DFT results

Task: estimate the rev-vdW-DF2 result for monoclinic nickel hexathiohypodiphosphate (NiPS3) (C2/m, monoclinic) (+2% [100] uniaxial strain).
Answer: hole mass (harmonic mean over directions) 0.754 m_e, largest spin moment on one atom 1.046 μB, energy relative to the unstrained cell 2.793 meV/atom and uniaxial stress, positive in tension 2.553 GPa
Experiment gives unstrained NiPS3 (monoclinic layered honeycomb, C2/m) an ordered moment of 1.05 μB (for Ni, quoted from earlier experiment).

Task: estimate the LAK result for PdSBr (C2/m).
Answer: hole mass (harmonic mean over directions) 1.716 m_e